formula	space group	system	functional	cell volume per atom [Å3/atom]	measured
Ga2In2B2AsSb5	Pmm2	at 3 GPa	PBEsol	24.3	-
orthorhombic ordered Sc4Al0.5In0.5BiN2	#44	+3% biaxial strain parallel to (001)	PBEsol	17.5	-
alpha-WB	I41/amd	+4.5% uniaxial strain along [100]	PBEsol	10.5	unstrained WB (I41/amd): volume = 10.27 Å³/atom (diffraction)
tetragonal GaInCdGeN4	#82	uniaxial strain ε = -3% along [100]	MS0	13.1	-
tetragonal Ag2BeGeS4	#82	-	r2SCAN	19.7	-
Fe4Ir2GaGe	P-4m2	-	HSE06	13.4	-
tetragonal PtRh2V3	#123	-	MACE-MPA-0 (machine-learned potential)	13.9	-
tetragonal Al3CoNi2	#123	-	PET-OMat-S (machine-learned potential)	11.9	-
orthorhombic SnPt2Sc	#63	-	HSE03	18.5	SnPt2Sc (Fm-3m): volume = 17.28 Å³/atom (diffraction)
C3Se8	P-1	-	r2SCAN+D3(BJ)	23.7	-
Zr4Co4AlGa	C2/m	-	MACE-MPA-0 (machine-learned potential)	16.0	-
zircon-type scandium phosphate	-	uniaxial strain ε = +0.8% along [100]	r2SCAN	10.6	unstrained ScPO4 (I41/amd): volume = 10.50 Å³/atom (diffraction)
tetragonal InAu3Ni	#107	external pressure of 10 GPa	PBEsol	15.5	-
orthorhombic AgCoW2	#25	external pressure of 6 GPa	r2SCAN	14.3	-
tetragonal SnHgN2	#122	-	PBEsol	15.9	-
eta2-AlCu	C2/m	-	EAM (force field)	13.4	volume = 14.03 Å³/atom (diffraction)
orthorhombic Ni2Pd2PtFe3	#38	+1% biaxial strain parallel to (010)	PBEsol	12.7	-
orthorhombic Pt3Mo	#47	-	MACE-MPA-0 (machine-learned potential)	15.4	-
cubic perovskite NbSrO3	-	+2% biaxial strain parallel to (001)	PBEsol	13.4	unstrained NbSrO3 (Pnma): volume = 13.07 Å³/atom (diffraction)
ilmenite-type ZnGeO3	R-3	-2.25% biaxial strain in the (11-20) plane	r2SCAN	9.6	-
rhombohedral VTiN2	#166	-	MACE-MPA-0 (machine-learned potential)	9.0	-
zinc blende Si0.5Ge0.5	-	-	rSCAN	21.4	-
hexagonal Co6HfGe6	#191	-	PBEsol	12.7	-
trigonal Te (tellurium)	#152	-	PET-MAD-S 1.6+D3(BJ) (machine-learned potential)	34.9	volume = 33.94 Å³/atom (diffraction)